Calculated properties

| Formula | Space group | Method | Mean atomic volume [Å3/atom] | observed |
|---|---|---|---|---|
| In2Sb4Te | R-3m, no. 166 | DFT-r2SCAN | 30.8 | - |
| GaN | P3m1 | DFT-HSE06 | 11.6 | GaN (P63mc): volume = 11.52 Å³/atom (diffraction) |
| Sc27Os9C34 | Cm | r2SCAN+rVV10 | 11.8 | - |
| Li2PdC6 | R-3m | DFT-HSE06 | 15.5 | - |